CaAg8Zn4 (I4/mmm), neutral V_Ca defect, Ca-rich | DFT (r2SCAN) | energy of formation: 2.86 eV
Rb3Tl3Bi2 (Cmcm) | r2SCAN+rVV10 | shear modulus μ: 7 GPa | E: 19 GPa
RhAsPo (P213) | DFT (r2SCAN) (remark: with spin-orbit coupling) | energy relative to competing phases: 72 meV atom⁻¹
Zr26PtP27 (Fm-3m) | DFT (r2SCAN) | cell volume per atom: 18.5 A^3/atom
Cs3Mo15Te17 (P63/m) | DFT (r2SCAN) | mass density: 6.52 g cm⁻³ | energy relative to competing phases: 1 meV atom⁻¹ | cohesive energy (E_coh): 4.08 eV per atom | DOS at the Fermi level: 0.32 per eV per atom
(01-12)-oriented Ba3NiTa2O9 surface (P-3m1) | DFT (r2SCAN) (remark: may be polar) | specific surface energy: 1.47 J/m^2
BaIn2P2 (P21/m) | G0W0@r2SCAN (with r2SCAN's spin-orbit coupling added) | theoretical smallest direct gap from G0W0 with spin-orbit coupling: 1.02 eV | lowest direct bandgap relative to the fundamental bandgap (one-shot GW with spin-orbit interaction): 0.00 eV
ZrNbSb (I4/mmm) | DFT (r2SCAN) | E_surf for the lowest-energy termination of the most easily formed face: 0.85 J/m^2 | Φ (lowest-energy face, lowest-energy termination): 4.24 eV
Cu2ZnGeTe3S (Cm) | hybrid DFT (HSE06) | theoretical bandgap: 0.48 eV
Na3W2N5 (I41) | DFT (r2SCAN) | mass density: 5.36 g cm⁻³ | energy relative to competing phases: -15 meV atom⁻¹ | cohesive energy (E_coh): 4.90 eV per atom
LiCu7P8N16 (I-4) | B3LYP | net magnetic moment μ: 0.00 μB per atom
Sc4O5 (I4/m) | DFT (r2SCAN) | mass density: 4.13 g cm⁻³ | energy relative to competing phases: 89 meV atom⁻¹ | cohesive energy (E_coh): 6.85 eV per atom | DOS at the Fermi level: 0.33 per eV per atom
Hf7N8 (P-1) | r2SCAN+rVV10 | bulk modulus: 255 GPa
(110)-oriented B2 TiOs surface (Pm-3m) | DFT (r2SCAN) (remark: on (110), with the saddle 0.51 eV below the gas) | energy barrier for dissociating gaseous H2O on the surface (r²SCAN): 0.00 eV
Ag2HgSnSe3S (P1) | r2SCAN+rVV10 | cell volume per atom: 26.2 A^3/atom
RhBe16Sn15As32 (P2) | DFT (r2SCAN) | mass density: 5.22 g cm⁻³ | energy relative to competing phases: 36 meV atom⁻¹ | cohesive energy (E_coh): 3.47 eV per atom | DOS at the Fermi level: 0.00 per eV per atom
La2Th2Ir6O19 (C2), neutral O vacancy | DFT (r2SCAN) | change in net magnetic moment per vacancy: -0.10 μ_B
In2ZrSe3 (P21/m), start: HSE06 | G0W0@HSE06 (with r2SCAN's spin-orbit coupling added) | spin-orbit-corrected minimum direct gap from HSE06-based G₀W₀: 0.70 eV | difference between the lowest direct and fundamental band gaps (E_dir − E_g) from G₀W₀ on top of HSE06, including SOC: 0.12 eV
(0001)-oriented Hf5NiSn3 surface (P63/mcm), nonmagnetic calculation | DFT (r2SCAN) (remark: perhaps lowered by a distortion) | specific surface energy: 1.56 J/m^2
Ruddlesden–Popper NaLaTiO4 | evGW0 from r2SCAN | E_g^dir (evGW₀): 5.44 eV
LaEuMg4 (F-43m) | r2SCAN+rVV10 | shear modulus μ: 21 GPa | E: 51 GPa
(112)-oriented W2FeB2 surface (Immm) | the study of adsorption in HSE06+D4 (starting from r2SCAN's structures) | HSE06+D4 adsorption energy of oxygen: -1.32 eV
(01-1)-oriented Mn6Ga29 surface (P-1) | RPBE | ΔE_C (RPBE): 2.23 eV
PbHf24Si7O64 (P-42m), gap: HSE06 | the Bethe-Salpeter equation (on r2SCAN's bands, from HSE06's gap) | excitation energy of the lowest bright exciton (using the HSE06 band gap): 4.33 eV
Cu2HgSiTeS3 (Cm) | a search for surface states (r2SCAN) (remark: may differ on a face or cut of like energy; a learned potential puts a cut that couldn't be used 0.07 J/m² lower; a narrow gap among heavy atoms, without spin-orbit coupling) | theoretical energy depth to which empty surface states extend into the bandgap: 0.00 eV | theoretical intrusion of filled surface bands into the bulk gap: 0.00 eV | theoretical total extent of surface states into the band gap: 0.00 eV
(110)-oriented CaTiPd6 surface (P4/mmm) | DFT (r2SCAN) | work function φ: 3.95 eV
Fe2GeO5 (P-1) | DFT (r2SCAN) | minimum anti-site pair energy: 0.33 eV
CaSc35Sb18P18 (P3m1) | DFT (r2SCAN) | shear modulus μ: 50 GPa | E: 125 GPa
SrCa3O4 (Pm-3m) | DFT (r2SCAN) | mass density: 3.84 g cm⁻³ | energy relative to competing phases: 45 meV atom⁻¹ | cohesive energy (E_coh): 5.54 eV per atom
CdIn2Se4 (I-42m) | hybrid DFT (HSE06) | theoretical smallest direct band-gap energy E_g,dir: 1.66 eV | theoretical band-gap energy (incl. SOC): 1.53 eV; vs measured: CdIn2Se4 (P-42m): smallest direct gap = 1.72 eV (photocurrent spectral response in a photoelectrochemical cell), band gap = 1.55 eV (photocurrent spectral response in a photoelectrochemical cell)
YInS3 (P21/m), neutral S vacancy | HSE06+D3 | change in net magnetic moment per vacancy: 0.00 μ_B
Pb2Bi2Te5 (P-3m1) | hybrid DFT (HSE06) | theoretical smallest direct band-gap energy E_g,dir: 1.00 eV